Experiment gives NW (P-6m2) a volume of 10.23 Å³/atom (diffraction). PET-MAD-S 1.6 (machine-learned potential) predicts that NW (space group P6₃mc) has a volume of 11.8 Å³/atom. PBEsol gives Ge5C7 (space group Pmm2) a volume of 11.0 Å³/atom. PBE predicts that CoPd (space group Pm3̄m) has a volume of 13.5 Å³/atom. SevenNet-0 (machine-learned potential) gives Sb₇Sn (space group R3m) (under uniaxial strain of +1% in the [112̄0] direction) a volume of 32.2 Å³/atom. PET-OMAD-S+D3(BJ) (machine-learned potential) predicts that Cd2Mg6S5Se3 (space group P3m1) (+1.5% biaxial strain in the (0001) plane) has a volume of 24.0 Å³/atom. PBEsol gives Al₄NiRu (space group I4/mmm) a volume of 15.9 Å³/atom. rigid-ion Morse (force field) predicts that Ba₂O₆SnTi (space group Fm3̄m) (under 9 GPa) has a volume of 12.7 Å³/atom. PET-OMat-S (machine-learned potential) gives Al₄C₅HfZr (space group R3m) (+0.75% isotropic strain within the (0001) plane) a volume of 12.2 Å³/atom. PET-OMAD-S (machine-learned potential) predicts that ZrTaMn (space group Imma) (-2% biaxial strain in the (010) plane) has a volume of 16.3 Å³/atom. r2SCAN predicts that Al₂TaTi (space group I4/mmm) has a volume of 16.2 Å³/atom. PBE gives Sb₄ScY (space group Amm2) (-1.2% isotropic strain within the (100) plane) a volume of 25.9 Å³/atom. PBE predicts that Sn2Si3Ge5 (space group Imm2) (-1% biaxial strain in the (001) plane) has a volume of 24.5 Å³/atom. PBE+U predicts that GdMnCu4Pb (space group Pnma) has a volume of 16.9 Å³/atom. PET-OMat-S (machine-learned potential) predicts that NiCoO2 (space group R-3m) has a volume of 10.0 Å³/atom. PBE gives ClHLi₂Se (space group Imma) a volume of 20.9 Å³/atom. PBEsol predicts that Al₂O₆SrZr (space group R32) has a volume of 10.2 Å³/atom. As measured, unstrained F2Fe (P42/mnm) has a volume of 12.16 Å³/atom (diffraction). r2SCAN gives rutile F₂Fe (space group P4₂/mnm) (+2% isotropic strain within the (001) plane) a volume of 12.2 Å³/atom. In experiments on AsB (F-43m) at ambient pressure, the volume is 13.63 Å³/atom (diffraction). GFN1-xTB (tight binding) gives cubic AsB (under 3 GPa) a volume of 12.8 Å³/atom. r2SCAN predicts that ordered Ta₀.₇₅Nb₀.₂₅C (space group Pm3̄m) has a volume of 11.1 Å³/atom. optB88-vdW predicts that S₄Se₄W₃Zr (space group P6̄m2) has a volume of 20.8 Å³/atom. GFN1-xTB (tight binding) predicts that ordered InAs₀.₈Sb₀.₂ (space group I4̄m2) has a volume of 29.4 Å³/atom. r2SCAN predicts that AlBi₂O₆Ti (space group P4/mmm) (under 3 GPa) has a volume of 11.3 Å³/atom. PBEsol predicts that LuO₃Y (space group P3̄m1) has a volume of 12.7 Å³/atom. MACE-MPA-0 (machine-learned potential) predicts that MnFe2Ni9 (space group P4/mmm) has a volume of 11.3 Å³/atom. SevenNet-l3i5 (machine-learned potential) predicts that ordered Mg₀.₂₅Zn₀.₇₅O (space group R3̄m) has a volume of 10.1 Å³/atom. LDA predicts that γ-N₃Nb₄ (space group I4/mmm) (-2.4% isotropic strain within the (001) plane) has a volume of 10.9 Å³/atom. EAM (force field) gives WMoCo6 (space group P-6m2) (+2% uniaxial strain along [11-20]) a volume of 12.2 Å³/atom. PBEsol gives ordered Sc₀.₅Ga₀.₅BN₂ (space group Amm2) (under uniaxial strain of +0.5% in the [010] direction) a volume of 9.0 Å³/atom. Measurements on Bi (R-3m) find a volume of 34.99 Å³/atom (4 K, diffraction). PBE predicts that Bi (space group C2/m) has a volume of 34.0 Å³/atom. PBEsol gives KLaNbO₆Zr (space group F4̄3m) (under 10 GPa) a volume of 12.8 Å³/atom. PBE gives CGe₃Si₃Sn (space group Cm) (+3% isotropic strain within the (001) plane) a volume of 21.2 Å³/atom. PBE+U predicts that Co₂O₇SnSr₂ (space group P4̄2₁m) has a volume of 15.9 Å³/atom.